Calculated properties

Within r2SCAN+rVV10, Sr2SF2 (I4/mmm, #139) is found to have a net magnetic moment of 0.0 μB/atom.
Within r2SCAN+rVV10, Ga2SeS (P63mc) is found to have a bulk modulus of 34 GPa.
ZnBeTe2 (Pna21, #33) was studied in r2SCAN, where its electronic permittivity by r2SCAN equals 7.29.
Within r2SCAN+rVV10, BaPaWN4 (P4/nmm, #129) is found to have a formation energy of -1.4 eV/atom.
Pb26BeS27 (R3m) was studied in HSE06, where its calculated band gap equals 1.0 eV.
Within r2SCAN, the Li13Zn11N12 (011) surface (P1, #1) is found to have a surface energy of 0.8 J/m2.
NaTh2(AsO4)3 (Cc) was studied in HSE06, where its calculated band gap equals 6.0 eV.
Within r2SCAN, La3Bi5O8I4Cl4 (P4mm, #99) is found to have an electronic permittivity by r2SCAN of 5.86.
Within r2SCAN, Nb8Mo2Co2Pt3 (Pm) is found to have a density of 11.25 g/cm³, an energy above competing phases of 75 meV/atom, a cohesive energy of 6.24 eV/atom and a states at Fermi level of 0.79 per eV per atom.
Within HSE06, alpha-PtO2 (P-3m1) is found to have a calculated band gap of 2.9 eV. Experimentally, PtO2 (P-3m1) has a band gap of 1.8 eV (nanostructure, quoted from Jin et al.).
h-MgO (P63/mmc) was studied in HSE06, where its calculated least direct gap equals 5.05 eV. When MgO (rocksalt, Fm-3m) is measured, the band gap is 7.5 eV (approximate value).
A neutral In monovacancy in Mg2InN (Cmcm, #63) was studied in r2SCAN, where its change of the net moment by a vacancy equals 0.00 μB.
NaMgAl2SbTe3 (Cm, #8) was studied in derived from HSE06, and from the study of doping limits (r2SCAN+rVV10, against HSE06's band edges), where its span between the two doping limits equals 0.79 eV.
Within r2SCAN+rVV10, Ca3Al2As4 (C2/c, #15) is found to have a formation energy of -1.1 eV/atom.
BiSb3O6 (P-1, #2) was studied in HSE06, where its calculated least direct gap equals 3.19 eV.
Hf3TaWSi3N (P6322) was studied in r2SCAN, where its formation energy equals -1.0 eV/atom.
Within HSE06, KY2CuTeSe3 (Cmcm, #63) is found to have a calculated band gap of 1.8 eV.
Within a search for surface states (r2SCAN), CaGaB3O7 (Cmme, #67) (face: (2 0 1), atoms: as cut) is found to have a calculated gap at the face of 2.36 eV.
Bi20Se3 (P-3m1, #164) was studied in r2SCAN+D4, where its volume equals 35 Å³/atom.
Rb3TeF (Pm-3m) was studied in r2SCAN+rVV10, where its volume equals 33 Å³/atom.
Within r2SCAN, CaSc2ThHfN5 (Cm) is found to have a volume of 13 Å³/atom.
Rb2LiY4CuTa8O28 (C2) was studied in HSE06, where its volume equals 14 Å³/atom.
Within r2SCAN, MgHf3N4 (Pm-3m, #221) is found to have a mean surface energy of the equilibrium shape of 1.61 J/m², a share of the equilibrium shape on its main form of face of 100 %, a flatness of the equilibrium shape of 1, an elongation of the equilibrium shape of 1, a sphericity of the equilibrium shape of 0.81 and a formation energy of a 5 nm particle of -1.657 eV per atom.
AgMg2GaSe4 (Pmn21, #31) was studied in r2SCAN, where its density equals 4.38 g/cm³, its energy above competing phases equals 7 meV/atom and its cohesive energy equals 3.41 eV/atom.
Within r2SCAN, Na2LiAlH6 (P21/c, #14) is found to have a net magnetic moment of 0.0 μB/atom.
Zn3OsW4O16 (P2/c, #13) was studied in r2SCAN+U, where its formation energy equals -1.9 eV/atom.
In2Zr8N9 (P-6m2, #187) was studied in r2SCAN, where its net magnetic moment equals 0.0 μB/atom.
Within r2SCAN, W10Ge10Si9 (P-4, #81) is found to have a density of 10.57 g/cm³, an energy above competing phases of 80 meV/atom, a cohesive energy of 5.60 eV/atom and a states at Fermi level of 0.29 per eV per atom.
chalcopyrite ZnGeP2 was studied in HSE06+D3, where its formation energy equals -0.3 eV/atom. In experiments on it, the formation enthalpy is -96.7 kJ/mol, or -0.251 eV/atom.
LaYAl2O6 (P21/m) was studied in r2SCAN, where its elongation of the equilibrium shape equals 1.11, its flatness of the equilibrium shape equals 1.08, its share of the equilibrium shape on its main form of face equals 31 %, its mean surface energy of the equilibrium shape equals 1.57 J/m², its formation energy of a 5 nm particle equals -3.466 eV per atom and its sphericity of the equilibrium shape equals 0.93.
K15Sc7Ir8O30 (C2/m, #12) (gap: HSE06, wavelength: 589, thickness: 500) was studied in an independent-particle absorption spectrum (r2SCAN, shifted to HSE06's gap), where its calculated height of the onset of absorption above the band gap equals 0.40 eV, its refractive index at 589 nm equals 2.12 and its birefringence at 589 nm equals 0.193.
OsAsP (P212121, #19) was studied in r2SCAN, where its formation energy equals -0.4 eV/atom.